PET-OMat-S (machine-learned potential) gives Al2InB3Sb5As (P1, triclinic) a formation energy of 0.27 eV per atom.
DFT (PBE) predicts that the point defect Co_Ni (site 2 of 3) in PtNi3Si4 (P4mm, tetragonal) (16.7% Co doping) has a density of states within about 0.4 eV of the Fermi level of 0.227 states/eV per atom.
r²SCANh gives the La3YO6 (11-20) surface (P3m1, trigonal) (5.8 Å thick film) an electron affinity of 0.77 eV.
DFT (PBEsol) gives disilicon dinitride oxide (Cmc2_1, orthorhombic) a volume of 12.0 Å³ per atom. As measured, Si2N2O (Cmc21) has a volume of 11.82 Å³/atom (diffraction).
r2SCAN meta-GGA predicts that the point defect O_i^0 in alpha-tantalum metal (32-atom supercell) has a largest shift of a host atom of 0.370 Å.
r²SCAN+D3(BJ) gives the point defect S_Sn^0 in HfSnS4 (P-3m1, trigonal) (24-atom supercell) a mean outward shift of the defect site's first shell of neighbours of -0.083 Å and a largest shift of a host atom of 0.085 Å.
DFT (PBEsol) predicts that the ReRu (10-10) surface (R-3m, rhombohedral) (3.9 Å thick film) has a work function of 4.82 eV.
DFT (PBE) predicts that the Sb2STe2 (010) surface (C2/m, monoclinic) (6.2 Å thick film) (remark: doubtful: the cells may differ in a second way, such as a distortion that only some of them made, so their differences needn't come from the stated change) has an ionization energy of 4.76 eV.
DFT (PBEsol) predicts that the MgCdSSe (11-20) surface (P3m1, trigonal) (12.5 Å thick film) has a mean distance to the nearest neighbour of 2.468 Å, a distance between the film's outermost nuclei of 10.89 Å and a shortest distance between two atoms of 2.369 Å.
HSE03 predicts that Th4O4SeS3 (I4mm, tetragonal) has a calculated band gap of 1.73 eV.
MEAM (force field) gives the point defect Va_Ir^0 in iridium (36-atom cell, chemical potentials of the pure elements) a formation energy of 3.49 eV. Experiment gives Ir (Fm-3m) a vacancy formation energy of 1.97 eV.
DFT (PBE) gives the point defect Ga_Si (site 3 of 6) in ordered Si0.5Ge0.5 (Pm, monoclinic) (on 1 of 12 sublattice sites) a calculated widest gap near the Fermi level of 0.331 eV and a calculated gap between filled and empty levels of 0.000 eV. In experiments on Si0.5Ge0.5 (alloy, amorphous), the optical gap is 1.45 eV (film, hydrogenated a-Si,Ge:H, about 50 at.% Ge, glow discharge, Tauc plot).